First-principles data

| crystal | symmetry | system | functional | remark | result | expt. |
|---|---|---|---|---|---|---|
| CuZnTe2 | Pmc21 | - | PBE | - | atomic volume 27 A^3/atom | - |
| face-centered cubic aluminium | - | - | SevenNet-l3i5 (machine-learned potential) | - | incompressibility 76 GPa | bulk modulus 70 GPa |
| Ag | R-3m | at 4 GPa | r2SCAN | - | lattice constant a 2.875 Å; lattice constant c 21.06 Å; volumetric mass density 10.69 g/cm³; avg. NN distance rNN 2.868 Å; shortest Ag–X distance (X in the first shell) 2.868 Å; distance from silver to the furthest atom in its first coordination sphere 2.875 Å | Ag (Fm-3m) at ambient pressure: density 10.5 g/cm³ (pure) |
| W4S7Se | Pm | under uniaxial strain of -0.5% in the [010] direction | GFN1-xTB (tight binding) | - | atomic volume 17 A^3/atom | - |
| AlAs (aluminium arsenide) | Pa-3 | - | r2SCAN | - | incompressibility 73 GPa | AlAs (F-43m): bulk modulus 75.3 GPa |
| α-elemental tantalum | - | - | PBE | - | density of electronic states g(E) within roughly 0.2 eV on either side of the Fermi level 1.351 states/eV per atom; mean Fermi velocity ⟨vF⟩ 5.887 10⁵ m/s; Hill-averaged shear modulus GH 65.70 GPa; aggregate Young's modulus Y (VRH) 177.3 GPa; second-order elastic constant C11 265.7 GPa; second-order elastic constant C12 162.1 GPa | shear modulus 69 GPa (0 K), Young's modulus 186 GPa (wire), C11 260.9 GPa (single crystal, 300 K, adiabatic), C12 161.1 GPa (bcc, single crystal, 300 K) |
| WZrNb2Ta2N6 | P-6 | - | LDA | - | density of electronic states g(E) within roughly 0.4 eV on either side of the Fermi level 0.139 states/eV per atom | - |
| Co-Ni-Cu compound Co5Ni2Cu | P3m1 | - | PET-OMat-S (machine-learned potential) | - | incompressibility 172 GPa | - |
| GeScInTe4 | R3m | - | LDA | - | incompressibility 40 GPa | - |
| Mo2Se3Te | Imm2 | -1.5% biaxial strain in the (010) plane | rev-vdW-DF2 | - | hole effective mass (harmonic mean over directions) 0.794 m₀; energy relative to the unstrained structure 6.259 meV/atom; average in-plane stress (tensile positive) -3.030 GPa | - |
| sodium vanadium molybdenum oxide Na2VMoO4 | C2/m | (010) plane strained biaxially by +1.5% | PBEsol | doubtful | lattice constant a 11.62 Å; unit cell dimension b 2.853 Å; lattice constant c 5.046 Å; volumetric mass density 5.151 g/cm³; avg. NN distance rNN 2.120 Å; shortest Mo–X distance (X in the first shell) 2.098 Å | - |
| lead tin telluride Pb4SnTe5 | I4/mmm | - | PBEsol | - | lowest zone-centre optic mode frequency (negative when imaginary) 18.42 1/cm | - |
| Ir2Si | P63/mmc | at 10 GPa | MS2 | - | density of electronic states g(E) within roughly 0.2 eV on either side of the Fermi level 0.447 states/eV per atom | - |
| TiNbCo4Al2 | Pmm2 | - | PBE | - | density of electronic states g(E) within roughly 0.2 eV on either side of the Fermi level 0.931 states/eV per atom | - |
| nickel antimonide Ni3Sb | Pm-3m | - | PBE | - | atomic volume 13 A^3/atom | Ni3Sb (Pmmn): volume 13.02 Å³/atom (diffraction) |
| Cs2TlBiBr6 | Fm-3m | +1.5% biaxial strain in the (001) plane | HSE06 | - | calculated band gap Eg 2.4 eV | - |
| AlGaBN3 | Cm | - | r2SCAN | doubtful | hole effective mass (harmonic mean over directions) 0.916 m₀ | - |
| PbGe2Te3 | P-3m1 | - | PBEsol | - | incompressibility 52 GPa | - |
| CoNi3Si8 | R-3m | - | PBE | - | heat of formation -0.4 eV atom⁻¹ | - |
| barium strontium hafnium oxide Ba2SrHf3O9 | P4/mmm | - | MACE-MPA-0 (machine-learned potential) | - | incompressibility 161 GPa | - |
| In4P2AsSb | P-4m2 | at 8 GPa | PBEsol | without LO-TO splitting | highest-frequency Γ mode without LO–TO splitting 342 1/cm | - |
| In2HfTaSi2 | P-3m1 | - | LAK | doubtful: it includes the strain energy of another functional's geometry | heat of formation 0.3 eV atom⁻¹ | - |
| Mn-Co compound MnCo2 | P-3m1 | - | PET-OMat-S (machine-learned potential) | - | atomic volume 10 A^3/atom | - |
| hafnium zirconium nitride HfZr2N3 | C2/m | - | PBE | - | volumetric mass density 9.327 g/cm³; avg. NN distance rNN 2.272 Å | - |